Computed values

PBEsol run on Nb2W3 (Fmmm), +3% equibiaxial strain in (001) finished: lattice constant a = 3.286 Å, lattice constant b = 4.638 Å, lattice constant c = 22.02 Å, density = 14.60 g/cm³, mean distance to the nearest neighbour = 2.728 Å, shortest distance from W to its first shell of neighbours = 2.684 Å
PBEsol run on SiO2 (Ima2), +1% equibiaxial strain in (001) finished: lattice constant a = 9.963 Å, lattice constant b = 8.701 Å, lattice constant c = 5.157 Å, density = 1.785 g/cm³, mean distance to the nearest neighbour = 1.618 Å, shortest distance from O to its first shell of neighbours = 1.613 Å; vs expt.: unstrained SiO2 (hexagonal): density 2650 kg/m³ (298 K)
PBEsol run on La5YO9 (R3) finished: lattice constant a = 6.691 Å, lattice constant c = 17.98 Å, density = 6.628 g/cm³, mean distance to the nearest neighbour = 2.354 Å
PBE run on AuInSn3 (Cc) finished: lattice constant a = 12.23 Å, lattice constant b = 6.721 Å, lattice constant c = 6.394 Å, density = 8.442 g/cm³, mean distance to the nearest neighbour = 2.904 Å, β of the conventional cell = 90.26 °
PBE+D3(BJ) run on BiSbSe3 (R3m) finished: lattice constant a = 4.085 Å, lattice constant c = 28.23 Å, density = 6.932 g/cm³, mean distance to the nearest neighbour = 2.865 Å
PBE run on CoNi3Si4 (Pmc21) finished: lattice constant a = 3.239 Å, lattice constant b = 11.46 Å, lattice constant c = 5.218 Å, density = 5.957 g/cm³, mean distance to the nearest neighbour = 2.283 Å, shortest distance from Si to its first shell of neighbours = 2.261 Å
r²SCAN run on HfZrNbN3 (I4mm), +2% biaxial strain in the (110) plane finished: lattice constant a = 3.199 Å, lattice constant c = 13.91 Å, density = 9.444 g/cm³, mean distance to the nearest neighbour = 2.215 Å, shortest distance from Nb to its first shell of neighbours = 2.239 Å, longest distance from Nb to its first shell of neighbours = 2.399 Å
PBE+D3(BJ) run on Hf5S6Se4 (Cm), -1% biaxial strain in the (001) plane finished: lattice constant a = 31.21 Å, lattice constant b = 3.613 Å, lattice constant c = 5.950 Å, density = 6.934 g/cm³, mean distance to the nearest neighbour = 2.559 Å, shortest distance from Hf to its first shell of neighbours = 2.522 Å
PBE run on ZnSnO3 (C2/m), +0.8% equibiaxial strain in (100) finished: lattice constant a = 12.95 Å, lattice constant b = 3.303 Å, lattice constant c = 6.224 Å, density = 5.986 g/cm³, mean distance to the nearest neighbour = 1.991 Å, shortest distance from Zn to its first shell of neighbours = 1.942 Å
PBE run on PtNi7Si8 (Cm) finished: lattice constant a = 11.39 Å, lattice constant b = 6.743 Å, lattice constant c = 5.265 Å, density = 6.819 g/cm³, mean distance to the nearest neighbour = 2.304 Å, β of the conventional cell = 90.12 °
PBEsol run on FeNi3B2 (Fmm2), uniaxial strain ∥ [010]: +3% (remark: not the ground state) finished: lattice constant a = 4.126 Å, lattice constant b = 7.241 Å, lattice constant c = 6.950 Å, density = 8.109 g/cm³, mean distance to the nearest neighbour = 2.111 Å, shortest distance from B to its first shell of neighbours = 2.063 Å
PBE run on zinc-blende GaBi (F-43m), at 4 GPa finished: lattice constant a = 6.261 Å, density = 7.543 g/cm³, mean distance to the nearest neighbour = 2.711 Å, shortest distance from Bi to its first shell of neighbours = 2.711 Å, longest distance from Bi to its first shell of neighbours = 2.711 Å, change in volume = -8.639 %
PBE run on HfZr2SnO8 (Amm2), -0.5% equibiaxial strain in (010) finished: lattice constant a = 3.571 Å, lattice constant b = 7.306 Å, lattice constant c = 10.63 Å, density = 7.277 g/cm³, mean distance to the nearest neighbour = 2.057 Å, shortest distance from Sn to its first shell of neighbours = 2.054 Å
r²SCAN run on TaNb2N3 (P-3m1), under 7.5 GPa finished: lattice constant a = 3.101 Å, lattice constant c = 7.562 Å, density = 10.78 g/cm³, mean distance to the nearest neighbour = 2.179 Å, shortest distance from Nb to its first shell of neighbours = 2.196 Å, longest distance from Nb to its first shell of neighbours = 2.210 Å
r2SCAN+D3(BJ) run on ZrSe3 (P21/m) finished: lattice constant a = 5.426 Å, lattice constant b = 3.759 Å, lattice constant c = 9.474 Å, density = 5.687 g/cm³, mean distance to the nearest neighbour = 2.539 Å, β of the conventional cell = 97.49 °; vs expt.: a = 5.415, b = 3.753, c = 9.473 Å (295 K, powder X-ray diffraction, on the paper's own axes)
PBE run on Ga2AlPAs2 (P3m1) finished: lattice constant a = 4.005 Å, lattice constant c = 9.800 Å, density = 4.237 g/cm³, mean distance to the nearest neighbour = 2.432 Å, shortest distance from Ga to its first shell of neighbours = 2.433 Å, longest distance from Ga to its first shell of neighbours = 2.484 Å
PBEsol run on GeSc2Se2Te2 (Imm2), uniaxial strain ∥ [010]: -0.5% finished: lattice constant a = 5.598 Å, lattice constant b = 5.661 Å, lattice constant c = 11.13 Å, density = 5.420 g/cm³, mean distance to the nearest neighbour = 2.692 Å, shortest distance from Sc to its first shell of neighbours = 2.607 Å
PBE run on PrCrC4 (Cmmm) finished: lattice constant a = 6.221 Å, lattice constant b = 13.33 Å, lattice constant c = 3.493 Å
PBEsol run on TaSiC2 (P3m1) finished: lattice constant a = 3.212 Å, lattice constant c = 16.33 Å, density = 7.955 g/cm³, mean distance to the nearest neighbour = 1.958 Å, shortest distance from Si to its first shell of neighbours = 1.876 Å, longest distance from Si to its first shell of neighbours = 1.971 Å
PBEsol run on MnI2, sheet, +1% uniaxial strain along a shortest lattice vector finished: lattice constant a = 4.084 Å, lattice constant b = 7.021 Å, mean distance to the nearest neighbour = 2.854 Å, height between the outermost atoms = 3.249 Å, shortest distance from I to its first shell of neighbours = 2.854 Å, longest distance from I to its first shell of neighbours = 2.860 Å
PBEsol run on ordered Mg0.5Zn0.5O (P-6m2) finished: lattice constant a = 3.475 Å, lattice constant c = 4.281 Å, density = 4.513 g/cm³, mean distance to the nearest neighbour = 2.006 Å, shortest distance from Zn to another atom = 2.006 Å
PBE run on matlockite-type BaFCl (P4/nmm), uniaxial strain ∥ [110]: +1% finished: lattice constant a = 4.459 Å, lattice constant c = 7.304 Å, density = 4.386 g/cm³, mean distance to the nearest neighbour = 2.867 Å, shortest distance from Ba to its first shell of neighbours = 2.681 Å, longest distance from Ba to its first shell of neighbours = 2.681 Å; vs expt.: unstrained BaFCl (tetragonal, P4/nmm): density 4.51 g/cm³ (291 K); unstrained BaFCl (PbFCl type, P4/nmm): a = 4.394 Å
PBEsol run on L12 Ni3Ge finished: lattice constant a = 3.526 Å, density = 9.422 g/cm³, mean distance to the nearest neighbour = 2.493 Å; vs expt.: a = 3.57 Å (ordered Cu3Au type)
PBE run on trigonal Te, +1% equibiaxial strain in (0001) finished: lattice constant a = 4.556 Å, lattice constant c = 5.924 Å, density = 5.971 g/cm³, mean distance to the nearest neighbour = 2.886 Å, shortest distance from Te to its first shell of neighbours = 2.886 Å, longest distance from Te to its first shell of neighbours = 3.532 Å; vs expt.: unstrained Te (hexagonal (trigonal symmetry), P3121): density 6.24 g/cm³ (298 K); unstrained Te (hexagonal, helical chains, P3121): a = 4.45, c = 5.95 Å (295 K)
LDA run on MgSiO3 (Pbcn), -4.5% biaxial strain in the (010) plane finished: lattice constant a = 8.794 Å, lattice constant b = 9.032 Å, lattice constant c = 5.043 Å, density = 3.329 g/cm³, mean distance to the nearest neighbour = 1.682 Å, shortest distance from Mg to its first shell of neighbours = 1.985 Å; vs expt.: MgSiO3 (Pbcn): a = 9.257, b = 8.739, c = 5.319 Å (298 K, diffraction, on the paper's own axes); unstrained MgSiO3 (protoenstatite, Pbcn): density 3.1 g/cm³ (theoretical (X-ray) density)
PBEsol run on ZrMoO5 (I4mm), under 4 GPa finished: lattice constant a = 5.239 Å, lattice constant c = 9.458 Å, density = 3.418 g/cm³, mean distance to the nearest neighbour = 1.837 Å, shortest distance from O to its first shell of neighbours = 1.777 Å, longest distance from O to its first shell of neighbours = 1.999 Å
PBE+U run on Li3Ni4NbO8 (C2/m) finished: lattice constant a = 10.27 Å, lattice constant b = 6.040 Å, lattice constant c = 6.035 Å, β of the conventional cell = 125.8 °
PBE run on Sn3Zn3As4 (P-42m) finished: lattice constant a = 6.454 Å, lattice constant c = 6.380 Å, density = 5.324 g/cm³, mean distance to the nearest neighbour = 2.711 Å, shortest distance from Zn to its first shell of neighbours = 2.590 Å, longest distance from Zn to its first shell of neighbours = 2.640 Å
PBE run on anatase TiO2, under 12 GPa finished: lattice constant a = 3.770 Å, lattice constant c = 9.258 Å, density = 4.031 g/cm³, mean distance to the nearest neighbour = 1.917 Å, shortest distance from O to its first shell of neighbours = 1.917 Å, longest distance from O to its first shell of neighbours = 1.968 Å; vs expt.: TiO2 (anatase, I41/amd) at ambient pressure: a = 3.776, c = 9.486 Å, density 3830 kg/m³
PBEsol run on ordered Hf0.5Zr0.5Se0.5S0.5Te, ultrathin sheet finished: lattice constant a = 7.474 Å, lattice constant b = 13.08 Å, mean distance to the nearest neighbour = 2.672 Å, height between the outermost atoms = 3.761 Å
PBEsol run on ordered In0.5Ga1.5NAs (Pm) finished: lattice constant a = 6.070 Å, lattice constant b = 3.580 Å, lattice constant c = 6.406 Å, density = 5.989 g/cm³, mean distance to the nearest neighbour = 2.128 Å, β of the conventional cell = 91.46 °
PBEsol run on CuCo2AlO4 (C2/m), -1.5% biaxial strain in the (001) plane finished: lattice constant a = 11.33 Å, lattice constant b = 2.794 Å, lattice constant c = 4.948 Å, density = 5.817 g/cm³, mean distance to the nearest neighbour = 1.858 Å, shortest distance from Al to its first shell of neighbours = 1.842 Å